Al3RhIr2 (P-3m1, no. 164); DFT-PBE (remark: doubtful); DOS within ~0.4 eV of EF: 0.299 states/eV per atom
NbAlO4(010) (Pnc2, no. 30), thickness t = 9.2 Å; HSEsol; conduction band minimum below the vacuum level: 4.15 eV
LuYLa2O6(11-20) (P3m1, no. 156), thickness t = 7.6 Å; DFT-PBE; VBM depth below vacuum: 4.17 eV
AgCo (P-6m2, no. 187); RPBE; elastic stiffness c11: 195.2 GPa; elastic stiffness c12: 109.8 GPa; elastic stiffness c13: 58.37 GPa; elastic stiffness c33: 172.7 GPa; elastic stiffness c44: 31.13 GPa; Poisson's ratio from the Hill-averaged bulk and shear moduli: 0.334
orthorhombic Sb2Se3 (Pnma), neutral Se vacancy (2-fold site), 40-atom cell, Sb-rich; PET-OMat-S+D3(BJ) (machine-learned potential); formation enthalpy: 1.22 eV
AlSb(110) (F-43m, no. 216), thickness t = 8.7 Å; SCAN; conduction band minimum below the vacuum level: 4.22 eV; vs observed: electron affinity = 3.6 eV ((110) face, photoelectric threshold minus the band gap)
TiSiO4 (Cmmm), (100) surface, 12.6 Å film; DFT-PBEsol; conduction band minimum below the vacuum level: 6.28 eV
β-Sn (I41/amd), (101) surface, 11.3 Å film; DFT (LDA); γ_surf: 0.55 J/m2; vs observed: Sn (I41/amd): mean surface energy = 0.685 J/m² (at the melting point)
ordered GaAs0.75P0.25 (P-43m, no. 215); DFT-PBE; cell volume per atom: 23.0 Å3/atom
CSi5 (P3m1, no. 156); DFT-PBE; DOS within ~0.4 eV of EF: 0.105 states/eV per atom
Pb7La3(100) (Cmmm, no. 65), thickness t = 9.5 Å; PBE+rVV10L (remark: doubtful: it includes the strain energy of another functional's geometry); γ_surf: 0.79 J/m2
ZnSiO3 (P-1, no. 2); DFT-PBE; calculated largest energy gap near the Fermi level: 3.129 eV; calculated energy gap between occupied and unoccupied states: 3.129 eV
PbSnS2 (R-3m), (10-10) surface, 5.9 Å film; PET-MAD-S 1.6 (machine-learned potential); γ_surf: 0.30 J/m2
Ga3As2Sb(100) (Imm2, no. 44), thickness t = 8.3 Å; DFT-PBE; conduction band minimum below the vacuum level: 3.75 eV
CaZnO2 (R-3m), (11-20) surface, 4.8 Å film; rigid-ion Morse (force field); γ_surf: 1.41 J/m2
SiGe5N8 (Pm), Ga substituting for Ge (site 5 of 5), 1 in 10; DFT-PBEsol (remark: doubtful); total spin moment per cell: 0.257 Bohr magnetons; maximum spin magnetic moment on a single atom: 0.130 Bohr magnetons
Ga2InN3(100) (Cmc21, no. 36), thickness t = 9.9 Å; HSE06@PBE; conduction band minimum below the vacuum level: 4.52 eV
zinc-blende ZnO; HSE06@PBE; calculated band-gap energy: 2.35 eV; vs observed: band gap = 3.27 eV (zinc blende)
α-quartz GeO2(0001), thickness t = 7.7 Å; PBE+D3(BJ); calculated direct gap Eg,dir: 2.574 eV; vs observed: bulk GeO2 (hexagonal, quartz type, P3121): band gap = 6.6 eV
MoTiSr2O6 (I4/m, no. 87), neutral interstitial O, 30-atom supercell; DFT-PBEsol; largest displacement of a host atom: 1.035 Å
Ga3Zr(100) (I4/mmm, no. 139), thickness t = 7.8 Å; DFT (LDA); γ_surf: 1.85 J/m2
1T-HfS2, two-dimensional crystal, thickness 1 layer; HSE06@PBE; calculated band-gap energy: 2.23 eV; vs observed: bulk HfS2 (P-3m1): band gap = 1.96 eV (indirect)
AlCo4SiO8 (F-43m, no. 216); MACE-MPA-0 (machine-learned potential); compression modulus: 173 GPa
B20 AlPt(001) (P213, no. 198), thickness t = 7.4 Å; DFT-PBE; DOS within ~0.2 eV of EF: 0.354 states/eV per atom